First-principles data

* CuAuK4AsP (Cm), at 3 GPa: HSE06 lattice parameter a 7.439 angstrom, b-axis lattice constant 9.611 angstrom, c 5.718 angstrom, density ρ 4.248 g/cc, average nearest-neighbor distance 2.781 angstrom, shortest bond length from K to its first coordination sphere 3.256 angstrom
* nitrogen (N) (C2/m), at 1 GPa: HSE06+D3 (remark: doubtful: the cell may not be fully relaxed) lattice parameter a 5.626 angstrom
* PtCo3Fe2 (P-3m1): PBEsol lattice parameter a 4.006 angstrom, c 5.011 angstrom, density ρ 11.53 g/cc, average nearest-neighbor distance 2.406 angstrom, shortest bond length from Co to its first coordination sphere 2.358 angstrom, maximum first-shell bond length around cobalt 2.710 angstrom
* L12 CrPd3 (Pm-3m): r2SCAN lattice parameter a 3.894 angstrom, density ρ 10.44 g/cc, average nearest-neighbor distance 2.754 angstrom, shortest bond length from Cr to its first coordination sphere 2.754 angstrom, maximum first-shell bond length around chromium 2.754 angstrom
* Al6CrHf (P4/mmm), spins parallel: PBEsol lattice parameter a 3.848 angstrom, c 8.398 angstrom, density ρ 5.239 g/cc, average nearest-neighbor distance 2.721 angstrom
* MnPtPdZn (F-43m), at 4 GPa: PBEsol lattice parameter a 6.042 angstrom, density ρ 12.71 g/cc, average nearest-neighbor distance 2.616 angstrom, mean distance d_avg of the 8 nearest atoms from the Zn site 2.616 angstrom
* Ba2PbSn2O7 (I4/mmm), at 10 GPa: r2SCAN lattice parameter a 4.039 angstrom, c 20.99 angstrom, density ρ 8.062 g/cc, average nearest-neighbor distance 2.175 angstrom
* Ni8MoV (P4/m): r2SCAN lattice parameter a 5.631 angstrom, c 3.486 angstrom, density ρ 9.259 g/cc, average nearest-neighbor distance 2.474 angstrom
* Sc6S2OSe6 (Imm2), -2.4% biaxial strain in the (001) plane: HSE06 lattice parameter a 11.83 angstrom, b-axis lattice constant 12.37 angstrom, c 6.467 angstrom, density ρ 2.891 g/cc, average nearest-neighbor distance 2.348 angstrom, shortest bond length from Sc to its first coordination sphere 1.857 angstrom
* delta-Ni3Ta: r2SCAN lattice parameter a 4.206 angstrom, b-axis lattice constant 5.060 angstrom, c 4.507 angstrom, density ρ 12.36 g/cc, average nearest-neighbor distance 2.504 angstrom [experiment: a = 4.25, b = 5.114, c = 4.542 Å (diffraction, on the paper's own axes)]
* Be2Mg5ZnS8 (C2): HSE06 lattice parameter a 7.712 angstrom, b-axis lattice constant 10.71 angstrom, c 7.715 angstrom, density ρ 2.404 g/cc, average nearest-neighbor distance 2.242 angstrom, conventional unit-cell parameter β 90.00 °
* Ru2Ta (P6422), at 4 GPa: r2SCAN lattice parameter a 4.802 angstrom, c 6.785 angstrom, density ρ 14.09 g/cc, average nearest-neighbor distance 2.641 angstrom, shortest bond length from Ta to its first coordination sphere 2.641 angstrom, maximum first-shell bond length around tantalum 2.795 angstrom
* ordered BaLaCuSe1.5S1.5 (Pm), +3% biaxial strain in the (001) plane: HSE06 lattice parameter a 9.242 angstrom, b-axis lattice constant 4.329 angstrom, c 8.932 angstrom, density ρ 4.829 g/cc, average nearest-neighbor distance 2.716 angstrom, shortest bond length from Cu to its first coordination sphere 2.320 angstrom
* ordered Cs0.5Rb0.5NaCdO2 (C2), -2.4% biaxial strain in the (001) plane: r2SCAN lattice parameter a 7.091 angstrom, b-axis lattice constant 10.04 angstrom, c 6.184 angstrom, density ρ 5.049 g/cc, average nearest-neighbor distance 2.376 angstrom, shortest bond length from Cd to its first coordination sphere 2.187 angstrom
* Ni5B2 (Cmmm), no spin: r2SCAN lattice parameter a 3.032 angstrom, b-axis lattice constant 15.10 angstrom, c 2.766 angstrom, density ρ 8.266 g/cc, average nearest-neighbor distance 2.038 angstrom
* AgCo4WNb2 (Pmmm): r2SCAN lattice parameter a 3.729 angstrom, b-axis lattice constant 3.822 angstrom, c 7.518 angstrom, density ρ 11.05 g/cc, average nearest-neighbor distance 2.570 angstrom, shortest bond length from Co to its first coordination sphere 2.512 angstrom
* Ge2Ga2S5 (P-3m1): r2SCAN+rVV10 lattice parameter a 3.630 angstrom, c 14.97 angstrom, density ρ 4.325 g/cc, average nearest-neighbor distance 2.502 angstrom, shortest bond length from S to its first coordination sphere 2.361 angstrom, maximum first-shell bond length around sulfur 2.698 angstrom
* cubic perovskite NbSrO3: r2SCAN lattice parameter a 4.038 angstrom, density ρ 5.762 g/cc, average nearest-neighbor distance 2.186 angstrom, shortest bond length from O to its first coordination sphere 2.019 angstrom, maximum first-shell bond length around oxygen 2.019 angstrom [experiment: a = 4.023 Å (cubic perovskite)]
* Au5Mo (P2/m): PBEsol lattice parameter a 4.269 angstrom, b-axis lattice constant 4.038 angstrom, c 6.244 angstrom, density ρ 17.73 g/cc, average nearest-neighbor distance 2.788 angstrom, conventional unit-cell parameter β 109.9 °
* C4N5Te3 (P-1), at 4.5 GPa: rVV10 lattice parameter a 3.984 angstrom, b-axis lattice constant 8.979 angstrom, c 9.977 angstrom, density ρ 4.860 g/cc, average nearest-neighbor distance 1.555 angstrom, mean distance d_avg of the 2 nearest atoms from the Te site 2.061 angstrom
* Ga2Hf3 (P4/mbm), +3% biaxial strain in the (001) plane: r2SCAN lattice parameter a 7.442 angstrom, c 3.478 angstrom, density ρ 11.64 g/cc, average nearest-neighbor distance 2.714 angstrom, shortest bond length from Ga to its first coordination sphere 2.571 angstrom, maximum first-shell bond length around gallium 2.956 angstrom
* Hf4SnS7Se3 (P3m1), +2.4% uniaxial strain along [11-20]: HSE06+D3 lattice parameter a 3.672 angstrom, c 30.55 angstrom, density ρ 5.939 g/cc, average nearest-neighbor distance 2.557 angstrom, shortest bond length from Se to its first coordination sphere 2.645 angstrom, maximum first-shell bond length around selenium 2.673 angstrom
* Al2MoTi3 (P4/mmm), at 4 GPa: r2SCAN lattice parameter a 3.198 angstrom, c 9.169 angstrom, density ρ 5.196 g/cc, average nearest-neighbor distance 2.715 angstrom, shortest bond length from Mo to its first coordination sphere 2.679 angstrom, maximum first-shell bond length around molybdenum 3.198 angstrom
* CuCo3MoTa (R3m): r2SCAN lattice parameter a 4.718 angstrom, c 11.97 angstrom, density ρ 11.17 g/cc, average nearest-neighbor distance 2.505 angstrom